First-principles data

At the PBE+D3(BJ) level, InGaSe2 (P-6m2) (-1.6% biaxial strain parallel to (0001)) shows a calculated energy gap of 0.77 eV.
At the LDA level, SnTe (R-3m) (on the lattice of GeTe) shows a bulk modulus K of 91 GPa. When unstrained SnTe (Fm-3m) is measured, the bulk modulus is 37.8 GPa (isotropic average of measured elastic constants).
According to r²SCAN, tungsten mononitride (WN) (P6_3mc) (+4.5% [0001]/[1-100] shear strain) has a near-Fermi-level density of states (DOS, window half-width ≈ 0.2 eV) of 0.668 states/eV per atom, an average band velocity magnitude at EF of 3.820 10⁵ m/s, an E_strained − E_unstrained of 4.951 meV atom⁻¹ and a shearing stress (τ) of 2.949 GPa.
At the GGA-PBEsol level, a 2D form of zinc tungstate (ZnWO4) (both in-plane lattice constants changed by -1%) shows an E_vac − E_VBM of 7.66 eV.